Comparing methods with experiment: volume

C6H6AgLiN4 (P21/c): calculated: r²SCAN+rVV10 12.3 Å³/atom | measured: 14.04 Å³/atom (200 K, diffraction)
δ-Ti3Hg (Pm-3m): calculated: r²SCAN+rVV10 17.8 Å³/atom; r²SCAN 18 Å³/atom | measured: 18.07 Å³/atom (diffraction)
benitoite-type BaTiSi3O9: calculated: r²SCANh 13.32 Å³/atom; LDA 12.96 Å³/atom; r²SCAN 13.41 Å³/atom; B3LYP 13.67 Å³/atom; PBE0 13.38 Å³/atom; PBE 13.76 Å³/atom; revPBE 14.06 Å³/atom; PBEsol 13.35 Å³/atom | measured: 13.31 Å³/atom (diffraction)
Tb3FeGaS7 (P63): calculated: r²SCAN 20.62 Å³/atom; PBE 20.64 Å³/atom | measured: 20.47 Å³/atom (173 K, diffraction)
Pu3Pd4 (R-3): calculated: r²SCAN 21.53 Å³/atom | measured: 21.09 Å³/atom (diffraction)
C14H26N4 (P-1): calculated: r²SCAN+rVV10 7.68 Å³/atom | measured: 8.18 Å³/atom (150 K, diffraction)
β-CuAlCl4: calculated: r²SCAN+rVV10 23.44 Å³/atom | measured: 25.06 Å³/atom (293 K, diffraction)
Ba2ZnGe2OS6 (P-421m): calculated: r²SCAN 25.1 Å³/atom; r²SCAN+rVV10 24.66 Å³/atom | measured: 24.96 Å³/atom (diffraction)
C5H9Br4FeN2 (P21): calculated: r²SCAN+rVV10 14.48 Å³/atom | measured: 15.59 Å³/atom (300 K, diffraction); 15.59 Å³/atom (298 K, diffraction)
C2H6N2O (P212121): calculated: r²SCAN+rVV10 8.03 Å³/atom | measured: 8.53 Å³/atom (130 K, diffraction); 8.86 Å³/atom (8 K, diffraction)
Rh2Sn (Pnma): calculated: PBEsol 15.49 Å³/atom; PBE 16.14 Å³/atom; vdW-DF3-opt2 15.8 Å³/atom; r²SCAN 15.73 Å³/atom; HSE06 15.51 Å³/atom; MACE-MPA-0 (machine-learned potential) 16.04 Å³/atom; SevenNet-l3i5 (machine-learned potential) 16.28 Å³/atom; PET-OMAD-S (machine-learned potential) 15.45 Å³/atom | measured: 15.94 Å³/atom (diffraction)
AuCl2 (P-1): calculated: rev-vdW-DF2 25.26 Å³/atom; r²SCAN+D4 25.38 Å³/atom; r²SCAN+rVV10 24.7 Å³/atom | measured: 25.38 Å³/atom (diffraction)